Tl2Cu2SnTe4 (Fmm2) was studied in r²SCAN, where its ΔE_f equals -0.2 eV atom⁻¹.
Within r²SCAN, B2NbNi (#62) is found to have a ΔE_f of -0.7 eV atom⁻¹.
Within r²SCAN, Fe14GaMn (#65) is found to have a ΔE_f of 0.0 eV atom⁻¹.
Within r²SCAN+rVV10, As4Ca10O3 (#139) is found to have a ΔE_f of -1.9 eV atom⁻¹.
TbNi6Ge4 (P-6m2) was studied in r²SCAN, where its ΔE_f equals -0.5 eV atom⁻¹.
Within r²SCAN, CaRh (#63) is found to have a ΔE_f of -0.3 eV atom⁻¹.
Within r²SCAN, Al2CS (#164) is found to have a ΔE_f of -0.7 eV atom⁻¹.
RaCr2O6 (C2/m) was studied in r²SCAN+U, where its ΔE_f equals -2.2 eV atom⁻¹.
Within r²SCAN+rVV10, HfSe5 (Cmcm) is found to have a ΔE_f of -0.8 eV atom⁻¹.
D022 Ga3Hf was studied in r²SCAN, where its ΔE_f equals -0.4 eV atom⁻¹. When Ga3Hf (I4/mmm) is measured, the formation enthalpy is -169.6 kJ/mol (298 K, direct synthesis calorimetry).
Al9BCaO18Zr (#176) was studied in r²SCAN, where its ΔE_f equals -3.3 eV atom⁻¹.
Within r²SCAN, F6LiRbTi (#149) is found to have a ΔE_f of -3.5 eV atom⁻¹.
CdIn4SSb4 (#160) was studied in r²SCAN, where its ΔE_f equals -0.3 eV atom⁻¹.
Within r²SCAN, AlTaZn (#38) is found to have a ΔE_f of -0.3 eV atom⁻¹.
ilmenite-type GeMgO3 (#148) was studied in r²SCANh, where its ΔE_f equals -2.4 eV atom⁻¹. Experimentally, GeMgO3 (phase not stated) has a formation enthalpy of -1208.3 kJ/mol, or -2.5046 eV/atom (298 K).
Within r²SCAN+rVV10, K2Cu3GaSe4 (C222) is found to have a ΔE_f of -0.7 eV atom⁻¹.